Calculated properties

Calculations on a (10-10)-cut slab of ZrN (about 8 Å thick) with HSE06 hybrid DFT (remark: doubtful: this k-mesh is coarse for a metal) yield a work function of 3.47 eV.
With PBE+D2, we obtain for a sheet of CoTe2 (P-3m1) (3 layers) a calculated band gap of 0.00 eV. Experiment gives bulk CoTe2 (Pnnm) a band gap of 0 eV (a metal, no gap).
With DFT (PBE), we obtain for a (11-20)-oriented ordered Ge0.5SiSn0.5C surface (P3m1, No. 156) (3.5 Å film) a surface energy of 0.62 J/m².
Calculations on neutral P on the In site (P(In)) (site 2 of 3) in In3Ga3PAs5 (R3, No. 146) (24-atom cell, from the pure elements) with r2SCAN meta-GGA (remark: doubtful: it includes the strain energy of another functional's geometry) yield a formation energy of 2.22 eV.
With DFT-LDA, we obtain for the (11-20) surface of InVC2 (R3m) (10.2 Å film) an electron affinity of 4.21 eV.
Calculations on a sheet of WMoO6 (Amm2) (2 layers) with DFT-LDA (remark: doubtful) yield a work function of 8.25 eV.
With DFT (PBEsol), we obtain for ordered GaP0.4As0.6 (Imm2, No. 44) (remark: doubtful) a mean electronic relative permittivity of 12.49 and a long-wavelength refractive index (mean over directions) of 3.534.
Calculations on a (110)-cut slab of RuZr (about 11 Å thick) with r2SCAN meta-GGA yield a density of states within about 0.2 eV of the Fermi level of 0.634 states/eV per atom.
With DFT (PBE), we obtain for ordered Na0.5Li0.5NO3 (R-3, No. 148) a static dielectric constant of 6.8.
Calculations on beta-InSe (P6_3/mmc, No. 194) with PET-MAD-S 1.6+D3(BJ) (machine-learned potential) yield a formation energy of -0.67 eV per atom. When InSe (phase not stated) is measured, the formation enthalpy is -118 kJ/mol (298.15 K).
Calculations on Cs2AgInCl6 double perovskite (Fm-3m, No. 225) with PET-OMAD-S (machine-learned potential) yield a volume of 28.0 Å³ per atom. In the lab, Cs2AgInCl6 (Fm-3m) shows a volume of 28.68 Å³/atom (213 K, diffraction).
With MACE-MPA-0 (machine-learned potential), we obtain for a neutral Pt-on-Si antisite in Mg2PtSi (P63/mmc) (32-atom cell, from the pure elements) a formation energy of 0.13 eV.
Calculations on Ag2Bi2TeSCl4 (Amm2, No. 38) with DFT (PBEsol) yield a formation energy of -0.59 eV per atom.
Calculations on the (0001) surface of Mg3Sn (P63/mmc) (10.4 Å film) with DFT (PBEsol) yield a calculated band gap of 0.00 eV.
Calculations on a (110)-oriented ordered CdS0.5Se0.5 surface (P4/mmm, No. 123) (11.1 Å film) with DFT-LDA (remark: doubtful) yield a density of states within about 0.2 eV of the Fermi level of 0.130 states/eV per atom.
With r2SCAN meta-GGA, we obtain for Zn substituting for In in ScInSi2O7 (C2) (1 in 4) a lattice constant a of 6.551 Å, a lattice constant b of 8.559 Å, a lattice constant c of 4.709 Å, a mean distance from the doped site to its 6 nearest neighbours of 2.157 Å and a change in volume per atom of -0.641 %.
Calculations on a (001)-oriented rock-salt CdS surface (10.8 Å film) with LAK yield an ionization energy of 5.50 eV. Experimentally, CdS (P63mc) has an ionisation energy of 7.26 eV (photoemission).
With DFT (PBE), we obtain for a neutral Ge vacancy defect (Vac(Ge)) in ordered Si0.5Ge0.5 (P3m1, No. 156) (36-atom cell) (remark: doubtful) a net spin moment of the cell of 0.490 μB and a largest spin moment on one atom of 0.091 μB.
Calculations on MnPd2 (Pnma, No. 62) with r2SCAN meta-GGA yield a density of states within about 0.4 eV of the Fermi level of 0.352 states/eV per atom and a largest spin moment on one atom of 4.162 μB. In the lab, it shows an ordered moment of 4 μB (orthorhombic, powder, for Mn, sample with 32 at% Mn, neutron diffraction).
Calculations on ordered Ga0.5Al0.5As0.5Sb0.5 (R3m, No. 160) with r2SCAN meta-GGA yield a calculated band gap of 0.68 eV.
With DFT (PBE), we obtain for ordered Ga0.6Al0.4As (Cm, No. 8) a lattice constant a of 7.045 Å, a lattice constant b of 20.35 Å and a lattice constant c of 4.075 Å.
With HSE03, we obtain for Sc2CdS4 (I41/amd) a calculated widest gap near the Fermi level of 1.728 eV and a calculated gap between filled and empty levels of 1.728 eV. Experiment gives Sc2CdS4 (spinel, Fd-3m) a band gap of 2.3 eV.
With DFT (PBE), we obtain for substitutional W on the Ti site (W(Ti)) (site 4 of 4) in Ti6TaVC4 (Cm, No. 8) (1 in 12) a density of states within about 0.4 eV of the Fermi level of 0.711 states/eV per atom.
Calculations on Cu5Zn2 (R-3m, No. 166) with PET-OMat-S (machine-learned potential) yield a shear modulus (Hill average) of 38.77 GPa, a Young's modulus (Hill average) of 105.2 GPa, an elastic constant C11 of 186.6 GPa, an elastic constant C12 of 90.34 GPa, an elastic constant C13 of 85.15 GPa and an elastic constant C33 of 212.4 GPa.
Calculations on substitutional B on the C site (B(C)) in CrMoCN (P-6m2, No. 187) (1 in 8) with DFT (PBEsol) yield a lattice constant a of 2.772 Å, a lattice constant c of 10.86 Å, a mean distance from the doped site to its 6 nearest neighbours of 2.132 Å and a change in volume per atom of 0.604 %.
Calculations on substitutional S on the F site (S(F)) (next to 3 Sn and 1 Sr) in SrSnF4 (R-3m, No. 166) (1 in 16) with DFT (PBEsol) yield a substitution energy of 4.68 eV.
With DFT (PBE), we obtain for a (001)-cut slab of GeO2 (about 7 Å thick, with Si for the outermost Ge) a mean distance to the nearest neighbour of 1.767 Å, a height between the outermost atoms of 6.032 Å and a distance from a replaced site to the nearest atom of the rest of the film of 1.672 Å.
Calculations on GeSi11 (P-4m2, No. 115) with SCAN yield a formation energy of 0.01 eV per atom.
Calculations on Zr3CN2 (P-3m1, No. 164) with AM05 yield a density of states within about 0.4 eV of the Fermi level of 0.269 states/eV per atom.
Calculations on a two-dimensional (2D) nanosheet of ordered W0.5Mo0.5Se0.5S0.5Te with HSE06@PBE (remark: doubtful) yield an ionization energy of 5.78 eV.
Calculations on the (111) surface of Ni3Si (Pm-3m) (8.0 Å film) with DFT (PBEsol) yield a mean distance to the nearest neighbour of 2.418 Å, a distance between the film's outermost nuclei of 5.957 Å and a shortest distance between two atoms of 2.407 Å.
With RPBE, we obtain for a two-dimensional (2D) nanosheet of InCr3O4Cl4 (remark: doubtful) an ionization energy of 5.66 eV.